TASK predicts that wurtzite MgSe (P63mc) (-1.5% uniaxial strain along [11-20]) has a hole eff. mass (directional harmonic avg.) of 0.768 m_0.

r2SCAN gives Fe$_{3}$SnGe (iron tin germanide) (R-3m) (spins 120° order) a calculated E$_{gap}$ of 0.0 eV.

HSE06 gives Zr2S2SeTe (Pm) (remark: doubtful: it includes the strain energy of another functional's geometry) a heat of formation of -1.3 eV/atom.

GW (G₀W₀@HSE06) predicts that CdSn$_{2}$ZnO$_{4}$ (cadmium tin zinc oxide) (Imm2) has a calculated lowest direct band-gap energy E$_{dir}$ of 2.327 eV.

HSE06 predicts that rhombohedral silver bismuth selenide (at 3 GPa) has a mean atomic volume of 24 Å^3/atom. Experiment gives AgBiSe2 (R-3m) at ambient pressure a volume of 24.77 Å³/atom (diffraction).

LDA predicts that SrAuS2 (R-3m) has a mean density of states in a window of roughly ±0.2 eV centred on E$_{F}$ of 1.093 states/eV per atom and a Fermi velocity averaged over the Fermi surface of 2.059 10⁵ m/s.

HSE06 predicts that PdAgCuO$_{4}$ (palladium silver copper oxide) (Imma) (remark: doubtful) has a calculated E$_{gap}$ of 0.3 eV.

PBEsol gives Ru$_{9}$Pt intermetallic (P-6m2) a mean density of states in a window of roughly ±0.2 eV centred on E$_{F}$ of 0.849 states/eV per atom.

HSE06 gives CoIn6 (P4/mmm) (-2% uniaxial strain along [100]) a mean density of states in a window of roughly ±0.2 eV centred on E$_{F}$ of 0.489 states/eV per atom, a strain energy of 2.316 meV per atom and a tension-positive uniaxial stress of -1.467 GPa.

PBEsol gives SrNiSi$_{2}$ (strontium nickel silicide) (Cmcm) a heat of formation of -0.6 eV/atom.

r2SCAN predicts that Ti2GaSi (P63/mmc) has a mean atomic volume of 17 Å^3/atom.

evGW0@r²SCAN gives CsYHgSe$_{3}$ (cesium yttrium mercury selenide) (Cmcm) (-0.75% uniaxial strain along [010]) a calculated lowest direct band-gap energy E$_{dir}$ of 2.740 eV. In experiments on unstrained CsYHgSe3 (Cmcm), the band gap is 2.54 eV (single crystal, (001) face, single-crystal optical absorption).

PBEsol predicts that Ba2SnSb2 (Immm) (on the lattice of Ba2SnBi2) has a mean density of states in a window of roughly ±0.2 eV centred on E$_{F}$ of 0.469 states/eV per atom.

SCAN+rVV10 predicts that MgHgTe$_{2}$ (magnesium mercury telluride) (C2/c) has a heat of formation of -0.5 eV/atom.

r²SCAN+D3(BJ) predicts that fluorine (Fmmm) (at 2 GPa) has a mean atomic volume of 12 Å^3/atom.

PET-OMAD-S (machine-learned potential) predicts that Sb3 Te1 Y4 (Pmm2) has a lowest zone-centre optic mode frequency (negative when imaginary) of 54.40 cm-1.